DFT results

η-AuSn₄ (Ccce) (+1.6% uniaxial strain along [001]) was studied in MACE-MPA-0 (machine-learned potential), where its volume per atom equals 26 Å³ per atom. As measured, unstrained AuSn4 (Aea2) has a volume of 24.84 Å³/atom (diffraction). Within PBEsol, KYS₂ (R3̄m) (+2% biaxial strain in the (11-20) plane) is found to have a lowest optical phonon frequency at Γ (imaginary shown as negative) of 92.82 1/cm, an average ε_∞ of 4.927 and a long-wavelength refractive index n_∞ averaged over polarisation directions of 2.220. Zn₂PbSeS₃ (Cm) was studied in SCAN+rVV10, where its effective mass of electrons equals 0.13 m0. HfCoZn (Cmcm) was studied in r²SCAN, where its lowest optical phonon frequency at Γ (imaginary shown as negative) equals 122.0 1/cm.